DFT results

Within DFT (r2SCAN), rhombohedral HLiO (R3m, #160) (-3% uniaxial strain along [0001]) is found to have an ε(0) of 7.5.

rock-salt ClCs was studied in r²SCAN+D4, where its ε(0) equals 5.3. Experimentally, ClCs (phase not stated) has a static permittivity of 7.2 (single crystal, low frequency).

zinc-blende AlP (F-43m) was studied in DFT (PBE), where its ε(0) equals 10.4. Experimentally, it has a static permittivity of 9.8 (zincblende).

Within DFT (PBEsol), 2H-SeZn (remark: doubtful) is found to have an ε(0) of 10.0. Measurements on SeZn (zincblende, F-43m) find a static permittivity of 9.2.

orthorhombic AlH₃ (Pnnm, #58) was studied in DFT (PBEsol), where its ε(0) equals 9.7.

tetragonal S₂Sn (I-42d, #122) was studied in DFT (PBEsol), where its ε(0) equals 10.2. Measurements on S2Sn (P-3m1) find a static permittivity of 17.8 (in the basal plane).

Within DFT (PBEsol), orthorhombic HInO₂ (Pmn2₁, #31) is found to have an ε(0) of 12.1.

Within DFT (PBE), rock-salt NaCl (Fm-3m) is found to have an ε(0) of 6.5. In experiments on it, the static permittivity is 5.9.

Within DFT (PBE), rhombohedral MgN₂Si (R3m, #160) is found to have an ε(0) of 9.6. In experiments on MgN2Si (Pna21), the static permittivity is 10 (powder).

stishovite (O₂Si) (P4₂/mnm, #136) (+1.2% uniaxial strain along [110]) was studied in DFT (PBEsol), where its ε(0) equals 11.4. As measured, unstrained O2Si (amorphous) has a static permittivity of 3.9 (298 K).

Within PBE+D3(BJ), CdI2-type HfS₂ (+2.4% biaxial strain in the (0001) plane) is found to have an ε(0) of 30.9. In the lab, unstrained HfS2 (CdI2 type, P-3m1) shows a static permittivity of 23.1 (in the basal plane, 298 K, from oscillator fit to reflectance, infrared reflectance).

Within DFT (PBEsol), double perovskite Ba₂MgO₆W (+0.8% biaxial strain in the (001) plane) is found to have an ε(0) of 22.5. As measured, unstrained Ba2MgO6W (complex perovskite, Fm-3m) has a static permittivity of 19 (at microwave frequency).